{"compound": "indium trifluoride", "space_group": "R3̄c", "method": "PET-OMat (a learned potential that was trained on PBE), at its own relaxed structure and not DFT's", "volume [Å³/atom]": 16.2, "experimental value": "volume 15.19 Å³/atom (diffraction)"}
{"compound": "SnP2S6", "space_group": "R3", "method": "HSE06", "volume [Å³/atom]": 26.2}
{"compound": "calomel (mercury monochloride)", "method": "HSE06+D3", "volume [Å³/atom]": 27.1, "experimental value": "volume 27.35 Å³/atom (diffraction)"}
{"compound": "HfPtSn", "space_group": "F4̄3m", "method": "AM05", "volume [Å³/atom]": 20.8, "experimental value": "volume 20.94 Å³/atom (diffraction)"}